linear response in r²SCAN predicts that rhombohedral Ti4SiN3 [R-3m] has an electron-phonon mass enhancement parameter λ of 0.57.

r²SCAN predicts that Mo3Fe2CuN [Fd-3m] has a calculated band gap of 0.00 eV.

DD-r²SCANH with spin-orbit coupling gives trigonal TeS [P3_221] a calculated band gap of 1.26 eV.

r²SCANh gives rhombohedral YAu8Sc7S16 [R-3m] a clamped-ion dielectric permittivity ε(∞) of 6.40, a lowest optical phonon frequency at Γ of 18 cm^-1 and a maximum zone-center phonon frequency with LO-TO splitting of 431 cm^-1.

r²SCAN gives triclinic BONH2 [P1] a formation energy per atom of -1.21 eV atom⁻¹.

AMSET without the carriers' screening of phonons (r²SCAN's bands fitted to HSE06's, with spin-orbit coupling) gives tetragonal ZnAs2 (zinc diarsenide) [P4_12_12] (temperature: 600, bands: hse06, carriers: electrons, doping: 19) a S (AMSET, n_e = 10¹⁹ cm⁻³, T = 600 K) of -489 uV/K, a (S²σ)_max (n-type, T = 600 K, AMSET) of 76.5 μW/(cm K²), a peak n-type thermoelectric power factor S²σ at 600 K along the most favorable axis, from AMSET of 104.3 μW/(cm K²), an AMSET n-type PF_best/PF_worst at 600 K and the optimal doping for the best axis of 4.9 and a maximum n-type thermoelectric figure of merit at 600 K for an assumed κ_L of 1.78.

HSE predicts that FeAsSe [P21/c] has a calculated E_g^dir of 1.30 eV. Experimentally, it has a band gap of 0.6 eV (Arrhenius slope of resistivity).

r²SCAN predicts that monoclinic Cu2SiSe3 [Cc] has a G of 32 GPa and a Young's modulus E of 83 GPa.

r²SCAN predicts that YTcRu [Imma] has a formation energy per atom of -0.25 eV atom⁻¹.

r²SCAN gives orthorhombic BaPd3Sb4 [Cmcm] a calculated band gap of 0.00 eV.

GGA-PBEsol gives a (001) slab of tetragonal CsPt2SnGe [I4mm] a surface energy of 0.29 J/m2.

HSE predicts that monoclinic MoB2O6 [C2] (remark: without LO-TO splitting) has an ω_max(Γ) of 1471 cm^-1.

r²SCAN predicts that cubic MgPd2Sn [Fm-3m] has a degree of current spin polarization (negative when minority-spin dominated) of 0.00 %, an ω_p,min over all directions of 7.56 eV, a maximum plasma frequency over all directions of 7.56 eV, a resistivity × mean free path (ρλ) of 9.1 10⁻¹⁶ Ω m², a resistivity–mean free path product along the most favorable axis of 9.1 10⁻¹⁶ Ω m² and a product of bulk resistivity and mean free path along the least favourable axis of 9.1 10⁻¹⁶ Ω m².

r²SCAN gives monoclinic Cs3BaZrSbTe3 [P2_1/c] (temperature: 300) a c-axis κ_lat at 300 K from first-principles Boltzmann transport (r²SCAN) of 0.18 W/(m K).

r²SCAN gives Fe3GaAsTe3 [P-3m1] a B_0 of 31 GPa.

HSE predicts that orthorhombic Tl2Pt3S4 [Fddd] has a calculated E_g^dir of 1.69 eV.

r²SCAN predicts that a (11-26) slab of rhombohedral Pb2ZrTiO6 (PZT 50/50) [R3m] has a surface energy of 0.96 J/m2.

r²SCAN+U predicts that orthorhombic TlFeO2 [P2_12_12_1] has a magnetization M of 0.00 Bohr magnetons per atom.

r²SCAN+U predicts that monoclinic PtVO4 [P2_1/m] has a cell volume per atom of 11.1 Å^3/atom.

HSE predicts that rhombohedral YBe3O3F3 [R3] has a calculated band gap of 7.14 eV.

r²SCAN predicts that Ti2C [P42/mnm] has a cell volume per atom of 13.1 Å^3/atom.

Boltzmann equation in r²SCAN+U gives orthorhombic CsNiO2 [Cmce] (temperature: 300) a mean relative phonon linewidth at 300 K (BTE, r2SCAN+U) of 53.8 %.

first-order quasi-harmonic phonons in HSE06 (with r²SCAN's k-mesh correction) predicts that PtHfO4 [Imma] has a quasi-harmonic atomic volume at 300 K (HSE06) of 11.67 Å^3/atom and a HSE06 share of the thermal expansion from γ > 0 modes offset by γ < 0 modes at 300 K of 22 %.

r²SCAN, Reuss's bound at 300 K predicts that monoclinic IrSi3As3 [Cm] has a r2SCAN Reuss-averaged bulk modulus at 300 K of 117.6 GPa.

r²SCAN predicts that tetragonal Sr2SiB2O7 [P-42_1m] (remark: without LO-TO splitting) has an ω_max(Γ) of 1231 cm^-1.

r²SCAN gives the (101) surface of Cs2TiSnW2O8(AsO4)2 [P1] a surface energy of 0.41 J/m2.

Boltzmann equation in r²SCAN, with Cu's mass set to 6.9 predicts that tetragonal CuBe2AlS4 [I-4] (temperature: 300, grain: 20, mass of: Cu, mass: 6.9) has an average lattice thermal conductivity at 300 K (BTE, r2SCAN) with the atomic mass of one element changed of 54.54 W/(m K), a largest principal value of the r2SCAN BTE lattice thermal conductivity tensor at 300 K with the mass of one element artificially altered of 55.68 W/(m K), a smallest principal component of the lattice thermal conductivity tensor at 300 K from the Boltzmann transport equation with r²SCAN and a modified mass for one element of 52.25 W/(m K), a lattice thermal conductivity anisotropy κ_max/κ_min at 300 K with one element's mass changed (BTE, r2SCAN) of 1.07, a direction-averaged κ_L at 300 K without isotope scattering (r2SCAN phonon BTE, modified atomic mass for one element) of 55.83 W/(m K) and an average phonon linewidth-to-frequency ratio at 300 K from the r2SCAN Boltzmann transport equation with the mass of one element modified of 0.75 %.

r²SCAN+rVV10 predicts that a (0001) slab of rhombohedral CsAu3 [R-3m] (terminated at a different atomic plane) has a surface energy of 0.56 J/m2.

GGA-PBEsol gives a (111) slab of tetragonal BiSF [P4/nmm] a surface energy of 0.40 J/m2.

r²SCAN+rVV10 predicts that a (0001) slab of trigonal In2VTe4 [P-3m1] has a surface energy of 0.13 J/m2.

r²SCAN with spin-orbit coupling gives monoclinic BiZn(OH)Te2·3H2O [Cm] a CBM spin splitting (r2SCAN) of 46 meV, a r²SCAN linear spin-splitting constant α_CBM of 0.99 eV Å, a Rashba-like share of the spin pattern at the bottom of the conduction band (r2SCAN meta-GGA) of 98 %, a proportion of conduction band edge spin polarization along one axis, r2SCAN meta-GGA of 62 %, an overall single-axis fraction of the CBM spin texture (r2SCAN) of 62 % and a ΔE_valley (VBM, r2SCAN) of 0.000 meV.

r²SCAN, averaged at 300 K, over all directions predicts that triclinic Sr4HfN4 [P-1] has an avg. m_h* of 1.96 m₀.